| Crystal | Space group | System | Functional | Remark | Average volume per atom [A^3/atom] | expt. |
|---|---|---|---|---|---|---|
| Pd3Te8 | #148 | at 2 GPa | r²SCAN | - | 24.9 | - |
| SnMoSeTe3 | #187 | - | rev-vdW-DF2 | - | 26.7 | - |
| BaScCuSe3 | #63 | -1.5% uniaxial strain along [100] | SevenNet-l3i5 (machine-learned potential) | - | 24.4 | - |
| In2Al4PSb5 | #8 | -2.4% biaxial strain in the (001) plane | MACE-MPA-0 (machine-learned potential) | - | 29.2 | - |
| Co4Ag3 | #166 | -1.5% uniaxial strain along [11-20] | GGA-PBEsol | - | 13.2 | - |
| AgAu3Pb | C2/c | - | LDA | - | 18.5 | - |
| Ta2MoO8 | #35 | +1.6% biaxial strain in the (100) plane | GGA-PBEsol | - | 14.1 | - |
| Ti3S5Se | #146 | - | rev-vdW-DF2 | - | 19.2 | - |
| RbPrSe2 | R-3m | +0.8% biaxial strain in the (10-10) plane | GGA-PBEsol | - | 32.0 | unstrained RbPrSe2 (R-3m): volume 32.34 Å³/atom (153 K, diffraction) |
| Ga4P2AsSb | P3m1 | +3% biaxial strain in the (0001) plane | GFN1-xTB (tight binding) | - | 25.5 | - |
| Pd3Ta2S8 | #164 | - | r2SCAN+D3(BJ) | - | 24.0 | - |
| Y2AgCd | #123 | +2.4% biaxial strain in the (001) plane | BLYP | - | 26.4 | - |
| Co3PtAl4 | Pmmm | - | SevenNet-0 (machine-learned potential) | doubtful: it relaxed to a cell whose proportions differ from the given one's by over 8% | 12.4 | - |
| InTiPt6 | #123 | - | r²SCAN | - | 15.7 | - |
| Ca2Ni4AgAs3 | #115 | - | r2SCAN+rVV10 | - | 16.2 | - |
| Ge3Si | #11 | -1% biaxial strain in the (001) plane | GGA-PBEsol | - | 21.8 | - |